LDA gives a (112̄0)-oriented surface of Sc₂O (P3̄m1) (t_film = 8.0 Å) a work function Φ of 2.54 eV.
As measured, NbIr (P4/mmm) has a = 2.85, c = 3.861 Å (diffraction). r2SCAN gives NbIr (P4/mmm) an a-axis lattice constant of 2.859 angstrom and a c of 3.876 angstrom.
r2SCAN predicts that gallium replacing silicon (next to 4 Mo, 2 Si and 4 Ti) in Ti₄Mo₂Si₅ (C2/c) (1 out of 20) has a mean density of states in a window of roughly ±0.4 eV centred on E_F of 0.459 states/eV per atom.
r²SCAN+D3(BJ) gives a neutral titanium vacancy defect (site 2 of 2) in TiSnS₂Se₂ (P3m1) (48-atom supercell, elemental reference states) (remark: doubtful: the cell, or its vacuum, may be too small for this result) an E_form of 6.08 eV.
HSE06 predicts that a (0001)-oriented surface of NiCu₈Ga₆ (R3̄) (t_film = 9.9 Å) (remark: doubtful: it includes the strain energy of another functional's geometry) has a γ_surf of 1.05 J/m².
OFR2 gives VW2Cr3 (P4/mmm) a mean density of states in a window of roughly ±0.2 eV centred on E_F of 0.598 states/eV per atom.
HSE06+D3(BJ) gives Hf₂ZrSn₂Se₁₀ (P3̄m1) a theoretical max. energy gap near E_F of 1.106 eV and a theoretical HOMO-LUMO gap of 1.106 eV.
optPBE-vdW predicts that a (110)-oriented surface of Sc₃CP (Cmcm) (t_film = 10.0 Å) has a mean density of states in a window of roughly ±0.2 eV centred on E_F of 0.962 states/eV per atom.
mBEEF predicts that Ti₂NbAl₉ (Immm) has a mean density of states in a window of roughly ±0.4 eV centred on E_F of 0.358 states/eV per atom.
LDA predicts that tetragonal Pt₃Al (P4/mbm) has a mean density of states in a window of roughly ±0.4 eV centred on E_F of 0.533 states/eV per atom.
HSE06 predicts that a (100)-oriented surface of FeRhPd (P4/nmm) (t_film = 4.0 Å) has a mean density of states in a window of roughly ±0.2 eV centred on E_F of 0.435 states/eV per atom, a spin polarisation in the vicinity of the Fermi level of -30.33 % and a maximum local spin moment of 3.688 μ_B.
r²SCAN+SOC gives As substituting for P in PdWP2 (P63/mmc) (1 in 16) a mean density of states in a window of roughly ±0.4 eV centred on E_F of 0.273 states/eV per atom.
HSE06 gives a (100)-oriented surface of WTiO₄ (P2₁2₁2) (t_film = 4.6 Å) a theoretical electronic band gap of 1.51 eV.
r2SCAN gives S substituting for C in Hf2TlC (P63/mmc) (25% S) an a-axis lattice constant of 3.339 angstrom, a c of 15.11 angstrom, an average bond length at the dopant site (6 nearest neighbors) of 2.541 angstrom and a volumetric strain based on volume per atom of 3.161 %.
PBEsol predicts that a (100)-oriented surface of SrPd₂Si₂ (I4/mmm) (t_film = 4.3 Å) has a work function Φ of 3.64 eV.
PBEsol gives a (100)-oriented surface of Pt₄Ni₄Ga (I4/mmm) (t_film = 7.8 Å) (remark: doubtful) a magnetic moment per atom of 0.32 μB per atom.
BEEF-vdW predicts that a neutral copper vacancy defect in AgCu₂ (Fd3̄m) (supercell size: 24 atoms) has a mean density of states in a window of roughly ±0.4 eV centred on E_F of 0.301 states/eV per atom.
Experiment gives YTaO4 (P2/c) a volume of 12.22 Å³/atom (diffraction). HSE06 predicts that YTaO₄ (I4₁/amd) has an atomic volume of 14.6 A^3/atom.
HSE06+D3(BJ) gives a neutral indium vacancy defect (site 2 of 4) in In₄Ga₄SSe₇ (Cm) (supercell size: 48 atoms) (remark: doubtful) a total spin magnetic moment of the cell of 0.500 μ_B and a maximum local spin moment of 0.137 μ_B.
r2SCAN gives a neutral Au vacancy in Ta3Au2 (I4/mmm) (25-atom cell, Ta-rich) an E_form of 1.40 eV.
mBEEF gives a (112̄0)-oriented surface of TaNb₂VC₂ (P3m1) (t_film = 9.2 Å) (remark: doubtful: it includes the strain energy of another functional's geometry) a γ_surf of 3.10 J/m².
r2SCAN gives InGa2Al2P5 (Cm) a theoretical smallest direct gap of 2.159 eV.
r²SCAN+SOC gives scandium replacing hafnium (site 2 of 3) in Hf₃TaAl₂C₂ (P3m1) (1 out of 12) a mean density of states in a window of roughly ±0.4 eV centred on E_F of 0.325 states/eV per atom.
PBEsol gives Sc₅Co (C2/m) a theoretical electronic band gap of 0.00 eV.